With HSEsol, we obtain for orthorhombic SnPtO4 (100) (No. 65) (13.1 Å thin film) an ionisation energy of 8.1 eV.
With HSE06 hybrid DFT, we obtain for the point defect V(S) (q = 0) in trigonal Mg3Cd3STe5 (No. 156) (48-site supercell) a calculated width of the largest electronic gap close to EF of 1.202 eV and a calculated ε(lowest unoccupied) − ε(highest occupied) of 1.202 eV.
With GGA-PBEsol, we obtain for hexagonal LaPdPb (No. 189) an E_f of -0.8 eV per atom.
With GFN1-xTB (tight binding), we obtain for the point defect H(i) (q = 0) in triclinic GeSiC (No. 1) (48-site supercell) a density of states N(E) averaged over approximately EF ± 0.4 eV of 0.095 states/eV per atom.
Calculations on the (010) surface of Cr2Pd6Ni (Fmmm) (11.1 Å film) with HSE06 hybrid DFT (remark: not the ground state; doubtful) yield an electron work function of 4.7 eV.
With SevenNet-0 (machine-learned potential), we obtain for S substituting for O in CuRh2O4 (Fd-3m) (1 in 16) an energy of substitution of 1.5 eV.
Calculations on monoclinic Ta5Nb3N12 (No. 6) with GAM (remark: doubtful: it includes the strain energy of another functional's geometry) yield an E_f of -0.3 eV per atom.
With GGA-PBEsol, we obtain for tetragonal Sc3Mo4 (No. 139) an elastic stiffness c33 of 146.4 GPa, an elastic stiffness c44 of 48.73 GPa, a Poisson's ratio νH in the Hill approximation of 0.278, a longitudinal acoustic velocity (polycrystalline average) of 5.352 km/s, a S-wave velocity of the polycrystalline material of 2.969 km/s and a Debye temperature derived from elastic moduli of 375.0 K.
Calculations on the point defect Ru(Sn) (q = 0) in full-Heusler ZrRu2Sn (pure-element reservoirs, 32-atom supercell) with vdW-DF3-opt2 (remark: doubtful: it includes the strain energy of another functional's geometry) yield a formation enthalpy of 3.1 eV.
With r2SCAN meta-GGA, we obtain for Fe substituting for Ni (site 3 of 3) in Pt6Ni5Si (C2/m) (1 in 15) (remark: doubtful) a density of states N(E) averaged over approximately EF ± 0.4 eV of 0.765 states/eV per atom and a total magnetic moment per cell of 19.93 Bohr magnetons.
Calculations on tetragonal ScNi2P2 (100) (No. 139) (3.7 Å thin film) with GGA-PBEsol yield an electron work function of 4.3 eV.
With PBEsol+DMFT, we obtain for the point defect V(Fe) (q = 0) in cubic LiTl2FeF6 (No. 225) (40-site supercell) a largest screened d-shell local moment in the paramagnetic phase of 4.821 Bohr magnetons and a largest equal-time local magnetic moment of any d shell of 4.838 Bohr magnetons.
Calculations on the point defect Cu(Nb) in trigonal Ba3SrNb2O9 (No. 164) (1 out of 4) with HSE06 hybrid DFT yield a calculated width of the largest electronic gap close to EF of 2.998 eV and a calculated ε(lowest unoccupied) − ε(highest occupied) of 1.519 eV.
Calculations on orthorhombic AuIn3 (001) (No. 59) (18.1 Å thin film) with HSE06 hybrid DFT (remark: doubtful: it includes the strain energy of another functional's geometry) yield a surface energy γ of 0.4 J m⁻².
With rMS-RPBEl, we obtain for hexagonal Zr4GeC2S (No. 187) a density of states N(E) averaged over approximately EF ± 0.2 eV of 0.353 states/eV per atom.
Calculations on the point defect Ge(Fe) (site 1 of 2) in hexagonal BaFeO3 (1 out of 6) with PBEsol+DMFT yield a largest screened d-shell local moment in the paramagnetic phase of 4.486 Bohr magnetons and a largest equal-time local magnetic moment of any d shell of 4.541 Bohr magnetons.
Calculations on monoclinic BaTiO3 (No. 15) with MACE-MPA-0 (machine-learned potential) yield an E_f of -3.2 eV per atom. In the lab, BaTiO3 (P4mm) shows a formation enthalpy of -1660 kJ/mol (298 K, Barin's thermochemical tables).
With HSE06 hybrid DFT, we obtain for Cl substituting for O (site 5 of 5) in SrBiAsO5 (P-1) (1 in 30) (remark: doubtful) a calculated width of the largest electronic gap close to EF of 1.953 eV.
With SCAN+rVV10, we obtain for Mn3Al5 (P4/mmm) a calculated bandgap of 0.0 eV.
With v2-sregTM, we obtain for hexagonal LaAlGe (No. 194) (remark: doubtful) a density of states N(E) averaged over approximately EF ± 0.4 eV of 0.358 states/eV per atom.
With vdW-DF2, we obtain for the (010) surface of CrRu2 (Pnma) (4.0 Å film) a density of states N(E) averaged over approximately EF ± 0.2 eV of 1.251 states/eV per atom, a near-EF spin polarization of 19.97 % and a largest on-site spin moment of 2.031 Bohr magnetons.
With HSE06 hybrid DFT, we obtain for monoclinic Ba2S5O (No. 5) a D_calc of 3.280 g/cm3, an avg. NN distance rNN of 2.202 angstrom, an a-axis lattice constant of 8.221 angstrom, a unit-cell edge length b of 7.294 angstrom, a β (conventional cell) of 89.70 degrees and a nearest-neighbor distance averaged over O atoms of 1.708 angstrom.
Calculations on a neutral O vacancy (site 2 of 6) in Sc3ZrO6 (P21/m) (40-atom cell) with r2SCAN meta-GGA yield a density of states N(E) averaged over approximately EF ± 0.4 eV of 0.105 states/eV per atom.
With HSE06 hybrid DFT, we obtain for rhombohedral CoNi2Al4 (0001) (No. 166) (19.4 Å thin film) a calculated bandgap of 0.0 eV.